Simulation summary

| Crystal | Space group | Case | Theory | Remark | Result | expt. |
|---|---|---|---|---|---|---|
| antiperovskite Sr3SnO | - | -3% (001) biaxial strain, out-of-plane dimension fixed | MACE-MPA-0 (machine-learned potential) | - | energy relative to the unstrained cell 19.18 meV/atom; mean in-plane stress, positive in tension -4.042 GPa | - |
| intermetallic TaNbW2Co8 | P3m1, #156 | - | PET-OMat-S (machine-learned potential) | - | elastic constant C44 75.89 GPa; Poisson's ratio (Hill average) 0.306; longitudinal speed of sound in a polycrystal 5.327 km/s; transverse speed of sound in a polycrystal 2.816 km/s; elastic Debye temperature 405.6 K | - |
| AuPd4 | R-3m | - | DFT-PBEsol | - | volume 15.0 Å³ per atom | - |
| In4GaN5 | I-4 | -1.2% biaxial strain in the (001) plane | SOGGA11 | doubtful: the gap is so narrow that the bands may be crossed or inverted | calculated smallest direct gap 0.096 eV | Ga0.2In0.8N (alloy, P63mc): band gap = 0.98 eV (film, 10 K, photoluminescence) |
| Cd3Be5S4Se4 | P3m1, #156 | pressure: 16 GPa | hybrid DFT (HSE06) | - | calculated smallest direct gap 1.274 eV; hole mass (harmonic mean over directions) 0.404 m_e | - |
| Na3MoO4 (sodium molybdenum oxide) | I-42m, #121 | - | hybrid DFT (HSE06) | - | calculated band gap 1.94 eV | - |
| intermetallic AgZn5 | Cmmm, #65 | - | hybrid DFT (HSE06) | without LO-TO splitting | top optical phonon 171 cm⁻¹ | - |
| Ba3ZrTi2O9 | Amm2 | -0.5% biaxial strain in the (001) plane | PET-OMat-S+D3(BJ) (machine-learned potential) | - | volume 13.5 Å³ per atom | - |
| intermetallic Ni3AgCuGa3 | Pmm2, #25 | pressure: 12 GPa | PET-MAD-S 1.6 (machine-learned potential) | - | volume 12.0 Å³ per atom | - |
| BaSrZr2O6 (barium strontium zirconium oxide) | Pmma, #51 | Pmma ordering, 67% unlike pairs | DFT (r2SCAN) | - | volume 14.4 Å³ per atom | - |
| MgGa2SnN4 | Pmm2 | - | DFT (r2SCAN) | - | elastic Debye temperature 548.5 K | - |
| SnSi5N8 | Pm, #6 | - | evGW@r2SCAN | - | calculated smallest direct gap 5.668 eV; median energy of the optical transitions 12.05 eV | - |